formula; symmetry; system; experimental value; theory; remark; computed band gap [eV]
InBN2; P-4m2, #115; at p = 1.5 GPa; -; r²SCAN+SOC; -; 1.14
YCo2BSi; I4mm, #107; lattice fixed to that of ScCo2BSi; -; LDA; -; 0.00
NaLi2BiI6; R3, #146; (0001) in-plane biaxial strain of -1.5%; -; DD-RSH-CAM+SOC; -; 2.91
ordered GaSe0.5S0.5; R3m, #160; -; -; PBEsol; -; 0.00
LiInTe2; P-3m1; +1.5% uniaxial strain along [11-20]; unstrained LiInTe2 (tetragonal, I-42d): band gap = 1.5 eV (direct); PBEsol; doubtful: the gap is so narrow that the bands may be crossed or inverted; 0.08
Ti3Ir2Ga3; P-62m; -; -; PBEsol+DMFT; -; 0.00
ordered InAs0.8Sb0.2; R3m, #160; [11-20] axis strained by +1.5%, remaining dimensions unchanged; -; HSE06; -; 0.00
CuAu-type In0.5Ga0.5P; -; -; In0.5Ga0.5P (alloy, F-43m): band gap = 1.9 eV (295 K); LDA; -; 0.71
CsZn4BiAs2; P4/mmm, #123; at p = 1.5 GPa; -; HSE06; doubtful; 0.23
Rb2HfBr4I2; C2/m, #12; uniaxial strain ε = +2.4% along [010]; -; HISS; -; 4.28
Hf4NbVC6; C2/m, #12; -; -; r2SCAN; -; 0.00
CoCu5; Cmmm, #65; lattice fixed to that of PdCu5; -; HSE06; -; 0.00
MgGa2SnAs4; I-42m, #121; -; -; HSE06; -; 1.12
ZnInGaS4; I-4, #82; -; -; DD-RSH-CAM; -; 3.31
LaCu3; R-3m, #166; -; -; HSE06; -; 0.00
In2GaPSb2; P3m1, #156; lattice fixed to that of In2GaAsSb2; -; LDA; -; 0.00